{"formula": "IrLi", "sg": "P-6m2", "xc": "DFT-LDA", "remark": "doubtful", "average band velocity magnitude at EF [10⁵ m/s]": 5.407}
{"formula": "Al2AgCo", "sg": "P4/mmm", "xc": "GGA-PBEsol", "heat of formation [eV/atom]": -0.4}
{"formula": "ZrHfCN", "sg": "P4/mmm", "xc": "GGA-PBE", "a-axis length [Å]": 3.270, "unit-cell parameter c [Å]": 4.620}
{"formula": "Ga3In3Se2Te4", "sg": "Cm", "xc": "HSE06@PBE", "computed band gap Eg [eV]": 1.2}
{"formula": "RuNi3Si8", "sg": "Pm-3m", "xc": "GGA-PBE", "density of states within about 0.4 eV of the Fermi energy [states/eV per atom]": 0.247}
{"formula": "Al3Ga2ScN6", "sg": "Cm", "case": "neutral vacancy on the nitrogen sublattice (VN) (site 3 of 6), 36 atoms per supercell, pure elements as reference", "xc": "r2SCAN+rVV10", "formation energy E_f [eV]": 5.5}
{"formula": "ordered Hf0.25Ti0.75O2", "sg": "Immm", "case": "neutral hafnium-on-titanium antisite defect (HfTi) (site 2 of 2), 36 atoms per supercell, pure elements as reference", "xc": "SCAN", "remark": "doubtful: it includes the strain energy of another functional's geometry", "formation energy E_f [eV]": -1.4}
{"formula": "CuTa(11-20) slab", "sg": "R-3m", "case": "9.7 Å thick layer", "xc": "GGA-PBE", "remark": "doubtful", "density of states within about 0.2 eV of the Fermi energy [states/eV per atom]": 0.752}
{"formula": "SnGeSeTe", "sg": "Pm", "case": "sheet, 3 layers", "xc": "r2SCAN+rVV10", "cleavage energy [J m⁻²]": 0.5}
{"formula": "Sc2Ge2Te5", "sg": "P-3m1", "case": "neutral vacancy on the tellurium sublattice (VTe) (next to 3 Ge and 3 Sc), 36 atoms per supercell, pure elements as reference", "xc": "MACE-MPA-0 (machine-learned potential)", "remark": "doubtful: it includes the strain energy of another functional's geometry", "formation energy E_f [eV]": 2.2}
{"formula": "Ba2SrZr2SnO9", "sg": "P3m1", "xc": "GGA-PBE", "effective mass of electrons [mₑ]": 0.83}
{"formula": "beta-indium(II) selenide", "sg": "P63/mmc", "case": "two-dimensional crystal, 2-layer slab", "experimental value": "InSe (layered, R3m): electron affinity = 4.45 eV (few layers)", "xc": "PBE+D4", "CBM depth below vacuum [eV]": 4.7}
{"formula": "MoSSe", "sg": "P-6m2", "case": "neutral selenium-on-sulfur antisite defect (SeS), cell size N_atoms = 24", "xc": "PBE+D3(BJ)", "mean outward displacement of first-shell atoms from the defect site [Å]": 0.026, "maximum change in position of a host atom [Å]": 0.026}
{"formula": "In4N3As", "sg": "Cm", "xc": "GGA-PBEsol", "atomic volume [Å³/atom]": 18}
{"formula": "In6Te5S", "sg": "Cm", "xc": "PBE+D3(BJ)", "directionally averaged hole effective mass (harmonic mean) [mₑ]": 0.213}
{"formula": "Al3Zn2", "case": "(010) slab, film thickness ~14 Å, {110}-oriented with respect to the parent cubic axes", "xc": "GGA-PBEsol", "a-axis length [Å]": 2.783, "b [Å]": 4.809, "average nearest-neighbour interatomic distance [Å]": 2.749, "separation of the outermost nuclei along the surface normal [Å]": 12.53}
{"formula": "Ga2Al4In2As5N3", "sg": "Pm", "xc": "r²SCAN", "mean nearest-neighbor distance dNN(Ga) [Å]": 2.063, "mean nearest-neighbor distance dNN(Al) [Å]": 1.955}
{"formula": "ordered Al0.125In0.125Ga0.75N", "sg": "P1", "xc": "r²SCAN", "crystal density [g cm⁻³]": 5.922, "average nearest-neighbour interatomic distance [Å]": 1.938, "a-axis length [Å]": 6.145, "b [Å]": 6.151, "unit-cell parameter c [Å]": 6.447, "average distance between In and its 4 nearest neighbours [Å]": 2.104}
{"formula": "RhPt2(0001) slab", "sg": "P-3m1", "case": "13.6 Å thick layer", "xc": "GGA-PBE", "average nearest-neighbour interatomic distance [Å]": 2.740, "film thickness measured between the outermost atomic centers [Å]": 11.24, "closest atom–atom distance [Å]": 2.730}
{"formula": "BiSb3Se3Te3", "sg": "P1", "case": "neutral vacancy on the antimony sublattice (VSb) (next to 4 Se and 2 Te), 30 atoms per supercell, pure elements as reference", "xc": "PET-OMat-S+D3(BJ) (machine-learned potential)", "formation energy E_f [eV]": 1.5}
{"formula": "iron monoboride(110) slab", "sg": "I41/amd", "case": "5.1 Å thick layer", "xc": "GGA-PBEsol", "surface energy γ [J m⁻²]": 2.6}
{"formula": "ordered Mg0.5Zn0.5O", "sg": "P3m1", "experimental value": "Mg0.5Zn0.5O (alloy): band gap = 4.5 eV (film)", "xc": "r2SCAN+rVV10", "computed band gap Eg [eV]": 2.2}
{"formula": "2H-WSSe", "sg": "P63mc", "case": "two-dimensional crystal, layer count 1", "xc": "PBE+D3(BJ)", "cleavage energy [J m⁻²]": 0.6}
{"formula": "half-Heusler BiCoZr(110) slab", "case": "8.8 Å thick layer", "xc": "r²SCAN", "IP [eV]": 4.1}
{"formula": "WGeSi", "sg": "I4mm", "xc": "r²SCAN", "density of states within about 0.4 eV of the Fermi energy [states/eV per atom]": 0.150}
{"formula": "ordered ZnS0.5Te0.5", "sg": "P3m1", "xc": "PET-MAD-S 1.6 (machine-learned potential)", "atomic volume [Å³/atom]": 24}
{"formula": "ordered Sn0.75Ge0.25O", "sg": "I4mm", "case": "two-dimensional crystal, layer count 1", "xc": "HSE06@PBE", "CBM depth below vacuum [eV]": 2.4}
{"formula": "GeSi11", "sg": "P3m1", "case": "neutral germanium interstitial (Ge_i), cell size N_atoms = 36", "xc": "HSE", "computed largest eigenvalue gap in the neighborhood of the Fermi level [eV]": 0.337, "computed energy gap between occupied and unoccupied states [eV]": 0.337}
{"formula": "SnTiS4", "sg": "C2/m", "xc": "PBE+D3(BJ)", "lowest zone-centre optic mode frequency (negative when imaginary) [cm⁻¹]": -91.11}
{"formula": "indium pyrosilicate(110) slab", "sg": "C2/m", "case": "15.7 Å thick layer", "xc": "HSE06@PBE", "IP [eV]": 8.6}
{"formula": "alpha-cristobalite germanium(IV) oxide(001) slab", "case": "11.0 Å thick layer", "xc": "PW91", "CBM depth below vacuum [eV]": 6.3}
{"formula": "Sn4RbP3O12", "sg": "F-43c", "xc": "r²SCAN", "effective mass of electrons [mₑ]": 1.19}